double perovskite Cs2LiLuCl6; r²SCAN+rVV10; net magnetic moment: 0.00 μB per atom
MoN (R-3m); r2SCAN meta-GGA; formation energy: -0.43 eV per atom [observed: MoN (phase not stated): formation enthalpy = -70 kJ/mol]
CsRbTe2 (P-62m); r2SCAN meta-GGA; density: 3.80 g/cm³; energy above competing phases: 19 meV/atom; cohesive energy: 2.53 eV/atom
rhombohedral As1 Br1 Eu2 (R-3m, No. 166); DFT (PBE); formation energy: -1.58 eV per atom
orthorhombic B1 Be1 O1 Ti3 (Cmcm, No. 63); DFT (PBE); bulk modulus: 181 GPa
monoclinic N2 Na2 O8 Ti5 (Cm, No. 8); r²SCAN+rVV10; volume: 12.1 Å³ per atom
Pa3Ge7Si2 (P4/mmm); r2SCAN meta-GGA; density: 9.25 g/cm³; energy above competing phases: 14 meV/atom; cohesive energy: 5.03 eV/atom; states at Fermi level: 0.59 per eV per atom
tetragonal La1 Mn1 O1 Si1 (P4/nmm, No. 129); r2SCAN meta-GGA; volume: 18.5 Å³ per atom
Fe3NiP2 (Pmn21); DFT (PBE); density: 7.26 g/cm³; energy above competing phases: -10 meV/atom; cohesive energy: 4.91 eV/atom; states at Fermi level: 0.31 per eV per atom
tetragonal La12 Ni2 Sn3 (I4/mmm, No. 139); r2SCAN meta-GGA; volume: 31.5 Å³ per atom
orthorhombic Mn1 Ni1 Y1 (Pnma, No. 62); r2SCAN meta-GGA; largest atomic moment: 3.70 μB; magnetisation: 0.83 T; size of the spin polarisation at Fermi level: 42 %; lead of parallel spins over the best other order: 5 meV per magnetic atom
anticotunnite dilithium sulfide; HSE06 hybrid DFT; calculated band gap: 4.91 eV
rhombohedral Ag1 Br6 Na1 Pd1 (R3, No. 146); r²SCAN+rVV10; volume: 26.4 Å³ per atom
cubic ordered Ba0.75Sr0.25O (Pm-3m, No. 221); r2SCAN meta-GGA; density: 5.74 g/cm³; energy above competing phases: 36 meV/atom; cohesive energy: 5.19 eV/atom
orthorhombic As4 Cs1 Fe4 (Cmmm, No. 65); r2SCAN meta-GGA; density: 4.60 g/cm³; energy above competing phases: 50 meV/atom; cohesive energy: 3.65 eV/atom; states at Fermi level: 0.22 per eV per atom
triclinic Cs1 Se2 V1 (P-1, No. 2); r²SCAN+rVV10; formation energy: -1.19 eV per atom
orthorhombic yttrium monoaluminate (Pnma, No. 62); DFT (PBE); net magnetic moment: 0.00 μB per atom
tetragonal Ba2 Be1 F6 (I4/mmm, No. 139); r²SCAN0; formation energy: -3.98 eV per atom
LaPt5Ge (R-3m); r2SCAN meta-GGA; formation energy: -0.72 eV per atom
trigonal Mn1 Ni1 S2 (P-3m1, No. 164); HSE06 hybrid DFT; formation energy: -0.97 eV per atom
SrAlO(BO3) (P212121), compare: mixture; RPBE; volume in RPBE: 12.30 Å³ per atom; formation energy in RPBE: -2.684 eV per atom
tetragonal B2 Cr1 Fe1 (I41md, No. 109); DFT (PBE); formation energy: -0.43 eV per atom
orthorhombic Br6 Cr1 Fe2 (Pnnm, No. 58); r²SCAN+U+rVV10; largest altermagnetic splitting: 0.31 eV; mean altermagnetic splitting: 0.088 eV; lead of the best altermagnetic order over the best other: 7.1 meV per magnetic atom
Gd4BiAuO4 (Cmmm); r2SCAN meta-GGA; net magnetic moment: 0.00 μB per atom
tetragonal Pd2 Zn1 Zr1 (I4/mmm, No. 139), NM calculation; r2SCAN meta-GGA; density: 9.55 g/cm³; cohesive energy: 4.52 eV/atom; states at Fermi level: 0.358 per eV per atom
hexagonal Al1 B1 Ba1 O4 (P63, No. 173); HSE06 hybrid DFT; calculated band gap: 6.33 eV
CoICl (Pna21); r²SCAN+rVV10; calculated band gap: 1.60 eV
tetragonal C1 Co4 Fe4 (I4/mmm, No. 139); r2SCAN meta-GGA; net magnetic moment: 1.99 μB per atom
orthorhombic Bi1 C1 N1 Th2 (Cmme, No. 67); r2SCAN meta-GGA; calculated band gap: 0.00 eV
monoclinic sodium iodate (Pc, No. 7); r²SCAN+rVV10; formation energy: -0.94 eV per atom [observed: NaIO3 (Pnma): formation enthalpy = -481.8 kJ/mol (298.15 K, National Bureau of Standards evaluation of thermochemical measurements)]
monoclinic Co3 Li5 O8 (P2/m, No. 10); r²SCAN+U; formation energy: -1.68 eV per atom
NaLiLu2O4 (C2/c); HSE06 hybrid DFT; volume: 12.5 Å³ per atom